First-principles data

## ordered W0.8Mo0.2 (space group C2/m)
PBEsol+DMFT results
maximum PM-phase persistent d-shell moment: 0.057 μB
largest instantaneous d-electron local moment: 1.720 μB
quasiparticle mass enhancement: 1.021

## AlGa2Hf (space group I4/mmm)
PBEsol results
frequency of the lowest Γ-point optical mode (negative values denote imaginary frequencies): 93.89 1/cm
phonon-limited in-plane resistivity ρ_ab at 300 K: 12.10 μΩ·cm
phonon-induced electrical resistivity in the c direction at 300 K: 12.38 μΩ·cm
electron-phonon coupling strength λ: 0.267
electronic mean free path ℓ at 300 K: 12.96 nm

## selenium (space group C2/m)
rVV10 results
remark: without LO-TO splitting
highest optical phonon frequency at Γ: 240 1/cm
lab value: Se (P3221): highest zone-centre phonon 237 cm⁻¹ (Raman-active A1 mode)

## GaZnCuTi (space group Pmmm)
r²SCAN results
average volume per atom: 14.2 Å³/atom

## AuLa2CaBa (space group P4/mmm)
LAK results
remark: doubtful: it includes the strain energy of another functional's geometry
formation energy per atom: -0.26 eV atom⁻¹

## ordered In0.25Ga0.5Al0.25P (space group P-42m), +1% biaxial strain in the (001) plane
MS2 results
average volume per atom: 22.0 Å³/atom

## ordered CdS0.4Se0.6 (space group R3m), +1% biaxial strain in the (0001) plane
PET-OMat-S (machine-learned potential) results
average volume per atom: 28.7 Å³/atom

## HfTiP (space group P-62m)
r²SCAN results
formation energy per atom: -1.19 eV atom⁻¹